Simulation summary

## GeSSe, atomically thin sheet, in-plane uniaxial ε = +2.4%, ⊥ shortest lattice translation
DFT (r2SCAN) results
E(ε) − E(0): 4.514 meV atom⁻¹
uniaxial membrane stress (negative in compression): 1.865 N/m

## PbGeCTe, sheet, +1% biaxial strain in its plane
rSCAN results
remark: doubtful
WF: 3.39 eV

## cubic Laves phase Ni2Ca
DFT (PBE) results
average DOS within approximately ±0.2 eV of the Fermi level: 0.878 states/eV per atom

## MgZnO2 [P-4m2], +0.5% biaxial strain in the (001) plane
DFT (PBE) results
strain component in the direction normal to (001): -0.763 %

## rutile VO2 [P42/mnm], -0.5% biaxial strain in the (001) plane
DFT (PBEsol) results
remark: doubtful
volume per atom: 9.5 Å^3/atom
lab value: unstrained VO2 (P42/mnm): volume 9.77 Å³/atom (diffraction)

## In2Ga3AlAs6 [P3m1], +1% biaxial strain in the (0001) plane
CHGNet 0.3.0 (machine-learned potential) results
volume per atom: 25.8 Å^3/atom

## antimony telluride [R-3m, No. 166], ε_[11-20] = +1.5%, uniaxial
PET-OMAD-S+D3(BJ) (machine-learned potential) results
minimum optical phonon frequency ω_min at the Γ point (imaginary modes negative): 57.94 cm^-1

## ordered W0.125Mo0.875N [P-6m2, No. 187], ε_[1-100] = -1%, uniaxial
DFT (PBEsol) results
mean transverse strain ε_trans: 0.240 %

## ordered Mg0.375Zn0.25Cd0.375S [Pm, No. 6]
DFT-LDA results
calculated E_gap: 1.82 eV

## RhRu2 [C2/c, No. 15], ε_[001] = +1.2%, uniaxial
DFT (PBEsol) results
calculated E_gap: 0.00 eV

## simple cubic bismuth
PW91 results
average DOS within approximately ±0.2 eV of the Fermi level: 0.533 states/eV per atom
average Fermi velocity: 17.63 10⁵ m/s

## manganese aluminum [Pm-3m, No. 221]
DFT (PBEsol) results
average DOS within approximately ±0.2 eV of the Fermi level: 0.998 states/eV per atom
average Fermi velocity: 2.685 10⁵ m/s
DOS spin polarization near EF: -81.89 %
largest local magnetic moment (spin contribution): 1.806 Bohr magnetons
lab value: MnAl (τ, P4/mmm): ordered moment 1.94 μB (for Mn)

## Zn6Cr7Ge2 [Fd-3m, No. 227]
DFT (PBE) results
formation energy from the elements: 0.19 eV/atom

## TaBiPb2O6 [P4/mmm, No. 123], keeping the Ba2BiTaO6 lattice
DFT (PBE) results
mean nearest-neighbor separation: 2.261 Å
average distance from the Pb site to its 12 nearest neighbors: 3.071 Å

## V4TiSi3 [I4/mcm, No. 140], (001) plane strained biaxially by +3%, remaining dimensions unchanged
DFT (PBE) results
mean nearest-neighbor separation: 2.511 Å
minimum first-shell coordination distance d_min of Ti: 2.360 Å
longest Ti bond length in the first coordination shell: 2.647 Å

## Mg3Pt2 [P63/mmc, No. 194]
DFT (r2SCAN) results
average DOS within approximately ±0.2 eV of the Fermi level: 0.391 states/eV per atom

## CdMnO4 [Imma, No. 74], P = 9 GPa
WC results
calculated E_gap: 0.00 eV

## TaBiSr2O6 [P21/c, No. 14]
MACE-MPA-0+D3(BJ) (machine-learned potential) results
minimum optical phonon frequency ω_min at the Γ point (imaginary modes negative): -148.7 cm^-1

## vacancy-ordered double perovskite rubidium hexabromotellurate
DFT (PBE) results
polycrystalline Poisson's ratio ν (Hill average): 0.284
longitudinal acoustic velocity (polycrystalline average): 1.994 km s⁻¹
polycrystalline transverse sound velocity: 1.094 km s⁻¹
elastic Debye temperature θD: 108.1 K

## ordered MoGe0.5Si1.5 [Aem2, No. 39]
PET-OMAD-S (machine-learned potential) results
minimum optical phonon frequency ω_min at the Γ point (imaginary modes negative): 135.7 cm^-1

## B3NPAs [P3m1]
DFT (PBEsol) results
remark: doubtful: the gap is so narrow that the bands may be inverted
electron effective mass: 0.32 m_e

## SnZrPb2O6 [P4/mmm, No. 123]
DFT-LDA results
volume per atom: 13.4 Å^3/atom

## VMg7 [I4/mmm, No. 139], (110) in-plane biaxial strain of +1.2%
PET-OMat-S (machine-learned potential) results
remark: doubtful
E(ε) − E(0): 0.391 meV atom⁻¹
average in-plane stress (σxx + σyy)/2 (tensile > 0): 0.151 GPa

## Cu2CoSiS4 [I-42m], at 10 GPa
DFT (PBEsol) results
volume per atom: 15.5 Å^3/atom
lab value: Cu2CoSiS4 (I-42m) at ambient pressure: volume 17.87 Å³/atom (diffraction)

## ordered W0.5Mo0.5S2, atomically thin sheet, in-plane uniaxial ε = +6%, ⊥ shortest lattice translation
PET-OMat-S (machine-learned potential) results
minimum optical phonon frequency ω_min at the Γ point (imaginary modes negative): 135.9 cm^-1

## Hf6C5 [C2/m, No. 12]
DFT (PBEsol) results
a-axis lattice constant: 5.659 Å
unit-cell edge length b: 9.782 Å
c-axis lattice parameter: 5.663 Å
theoretical density: 12.71 g cm⁻³
mean nearest-neighbor separation: 2.237 Å
conventional unit-cell parameter β: 109.5 degrees

## yttrium orthoaluminate [R-3c, No. 167]
DFT-LDA results
formation energy from the elements: -3.78 eV/atom
lab value: YAlO3 (perovskite, Pnma): formation enthalpy -1813.4 kJ/mol (298 K)

## MnCrB8 [C2/m, No. 12], ε_[100] = +2.4%, uniaxial
DFT (PBE) results
average DOS within approximately ±0.2 eV of the Fermi level: 0.169 states/eV per atom
DOS spin polarization near EF: 26.31 %
largest local magnetic moment (spin contribution): 0.613 Bohr magnetons
E(ε) − E(0): 6.675 meV atom⁻¹
applied uniaxial stress (σ > 0 for tension): 12.02 GPa

## ReWO6 [P4/mmm, No. 123]
SCAN results
average DOS within approximately ±0.2 eV of the Fermi level: 0.161 states/eV per atom

## lithium osmate [R-3c, No. 167], (0001) in-plane biaxial strain of -0.75%
DFT (PBE) results
strain component in the direction normal to (0001): 0.898 %

## ordered Sn0.0625Si0.4375Ge0.5 [P-4m2, No. 115], P = 2 GPa
DFT (PBEsol) results
volume per atom: 21.5 Å^3/atom

## AlGaO3 [R-3, No. 148], ε_[11-20] = -3%, uniaxial
DFT (PBE) results
volume per atom: 9.3 Å^3/atom